First-principles data

r2SCAN meta-GGA gives TlInZnSiTe₄ in I222, orthorhombic (+1% uniaxial strain parallel to [100]) a calculated E_g^dir of 0.488 eV.

HSE06 hybrid DFT predicts that ordered Sn₀.₂Ge₀.₁Si₀.₇ in R3m, rhombohedral has a calculated E_g^dir of 0.784 eV.

HISS gives Zn₂HgSTe₂ in Imm2, orthorhombic (at the lattice parameters of Cd₂HgSTe₂) a calculated E_g^dir of 1.093 eV.

TASK gives Mg₂Al₂Se₃Te₂ in P3̄m1, trigonal a calculated E_g^dir of 3.458 eV.

HSE06 hybrid DFT gives NaIn₂I₃ in Immm, orthorhombic a calculated E_g^dir of 2.497 eV.

DD-r2SCANH gives CaFe2O4-type strontium indium oxide ([001] axis strained by +2.4%, remaining dimensions unchanged) a calculated E_g^dir of 4.391 eV. In the lab, unstrained SrIn2O4 (orthorhombic, Pnma) shows a band gap of 3.67 eV (powder, diffuse reflectance).

DFT-LDA gives Ga₇NP₆ in I4̄m2, tetragonal a calculated E_g^dir of 0.771 eV.

HSE06 hybrid DFT gives germanium (Ge) in P4₂/mnm, tetragonal a calculated E_g^dir of 1.588 eV.

DSH predicts that Ra₂YPO₆ in Fm3̄m, cubic has a calculated E_g^dir of 7.504 eV.

SCAN+rVV10 predicts that Cd6S3Se2Te in R3m has a calculated E_g^dir of 0.156 eV.

sX-LDA predicts that ordered HfSe₀.₇₅S₁.₂₅ in P3m1, trigonal has a calculated E_g^dir of 1.211 eV.

WC predicts that Cd2Be3S2Te3 in R3m (remark: doubtful: the gap is so narrow that the bands may be crossed or inverted) has a calculated E_g^dir of 0.118 eV.

HSE06 hybrid DFT gives Sr2PtH4 in I4/mmm a calculated E_g^dir of 1.856 eV.

HSE06 hybrid DFT gives Ga₂AlPAs₂ in P3m1, trigonal (at a pressure of 8 GPa) a calculated E_g^dir of 2.559 eV.

GW (G0W0 from r2SCAN) gives CdBeZn2O4 in I-42m a calculated E_g^dir of 2.821 eV.

DD-r2SCANH predicts that HfSi₂GeO₈ in Cmm2, orthorhombic (at a pressure of 1.5 GPa) has a calculated E_g^dir of 5.977 eV.

PBEsol+D3 predicts that w-boron monoarsenide (biaxially strained by +1% in the (101̄0) plane) has a calculated E_g^dir of 2.144 eV. Measurements on unstrained BAs (F-43m) find a smallest direct gap of 4.12 eV (298 K, ellipsometry).

evGW0@r2SCAN gives CsRbLi₃I₅ in Cm, monoclinic a calculated E_g^dir of 6.168 eV.

PBE0 gives cubic boron monophosphide ([110] axis strained by +2%, remaining dimensions unchanged) a calculated E_g^dir of 4.818 eV, a ΔE vs. the undeformed cell of 5.686 meV per atom and a tension-positive uniaxial stress of 8.039 GPa. Experimentally, BP (F-43m) has a smallest direct gap of 4.25 eV (film, photo- and electroreflectance).

GW (G0W0 from HSE06) predicts that RbMgAgTe₂ in I4̄m2, tetragonal has a calculated E_g^dir of 2.863 eV.

HSE06 hybrid DFT predicts that Cs₂SnI₃Br in I4mm, tetragonal has a calculated E_g^dir of 1.368 eV and a hole effective mass m_h* harmonically averaged over directions of 0.142 m₀.

PBE0 gives ScAgS2 in P-3m1 a calculated E_g^dir of 3.002 eV.

HSE06 hybrid DFT predicts that La₂GeMoO₈ in I4̄, tetragonal (biaxially strained by +0.8% in the (001) plane) has a calculated E_g^dir of 4.060 eV.

HSE06+D3(BJ) gives nitrosyl fluoride (NOF) in P2₁2₁2₁, orthorhombic (remark: doubtful: it relaxed to a cell whose proportions differ from the given one's by over 8%) a calculated E_g^dir of 5.507 eV.